Computed values

hexagonal barium bromide | r2SCAN | volume 34 Å³/atom [observed: BaBr2 (Pnma): volume = 33.90 Å³/atom (diffraction)]
BaCdPt2In in F222, No. 22 | OFR2 | volume 23 Å³/atom
LiBSe2 in I-42d, No. 122 | MACE-MPA-0 (machine-learned potential) | volume 18 Å³/atom
ordered Sc0.5In0.5N in Pmn2_1, No. 31 | PET-MAD-S 1.6 (machine-learned potential) | volume 15 Å³/atom
HgZn4S4Se in R3m | r2SCAN | volume 21 Å³/atom
Mg3CdO4 in P4/mmm | SevenNet-l3i5 (machine-learned potential) | volume 11 Å³/atom
K4Cu3Ag in Pmm2 | AM05 | volume 32 Å³/atom
GdTeSe2O in P4/nmm, No. 129 | PBEsol | volume 22 Å³/atom
Pb4CdTe5 in R-3m, No. 166 | GFN1-xTB (tight binding) | volume 30 Å³/atom
NiSn in P63/mmc | MACE-MPA-0 (machine-learned potential) | volume 18 Å³/atom [observed: volume = 18.18 Å³/atom (diffraction)]
Pb2MnI6 in P-31m, No. 162 | rVV10 | volume 40 Å³/atom
Pt3S in Cmcm, No. 63 | PBEsol | volume 16 Å³/atom
Li2BrClF8 in P-4, No. 81 | r2SCAN+D3(BJ)-ATM (remark: doubtful: it relaxed to a cell whose proportions differ from the given one's by over 8%) | volume 14 Å³/atom
K2Cd2OSe2 in C2/m, No. 12, +1.5% biaxial strain in the (010) plane | HSE06 | volume 26 Å³/atom
H2Pb2SOI2 in Cm | optB86b-vdW | volume 24 Å³/atom
CdHg4S3Te2 in Cm, No. 8 | PBEsol | volume 29 Å³/atom
Zr2TiAg in P4/mmm, No. 123 | PBEsol | volume 19 Å³/atom
Cr2WRh9 in P-3m1, No. 164 | PET-OMat-S (machine-learned potential) | volume 14 Å³/atom
Mo2Si in I4/mcm, No. 140 | PET-MAD-S 1.6 (machine-learned potential) | volume 14 Å³/atom
ScTi4Cu in P4/mmm, No. 123 | MS0 | volume 18 Å³/atom
AgYTe2 in R3m, No. 160 | vdW-DF-C09 | volume 33 Å³/atom
V10CrMo in C2/m, No. 12 | N12 | volume 13 Å³/atom
SrAg4Sb2 in R-3m, No. 166, +2% uniaxial strain along [11-20] | PET-OMat-S (machine-learned potential) | volume 24 Å³/atom [observed: unstrained SrAg4Sb2 (R-3m): volume = 23.19 Å³/atom (295 K, diffraction)]
silicon monotelluride in Cmc2_1, No. 36 | rev-vdW-DF2 | volume 28 Å³/atom
rock salt cadmium selenide, +1% biaxial strain in the (001) plane | r2SCAN+D3(BJ) | volume 23 Å³/atom [observed: unstrained CdSe (P63mc): volume = 28.05 Å³/atom (diffraction)]
Zn4As2IBr in I-4, No. 82 | LDA | volume 25 Å³/atom
SZO in R-3c, No. 167 | MACE-MPA-0 (machine-learned potential) | volume 14 Å³/atom [observed: SrZrO3 (Pnma): volume = 13.79 Å³/atom (diffraction)]
Pd2LiSn in Fm-3m, No. 225 | MACE-MPA-0 (machine-learned potential) | volume 16 Å³/atom [observed: volume = 15.36 Å³/atom (diffraction)]
GaPSSe3 in P1, No. 1 | AM05 | volume 26 Å³/atom
half-Heusler LuNiSb, at 4 GPa | r2SCAN | volume 19 Å³/atom [observed: LuNiSb (F-43m) at ambient pressure: volume = 20.04 Å³/atom (diffraction)]
Sn2HfGeN4 in Cm, No. 8, +1% uniaxial strain along [010] | r2SCAN | volume 15 Å³/atom
Ni2AgAl3 in Cmmm | r2SCAN | volume 13 Å³/atom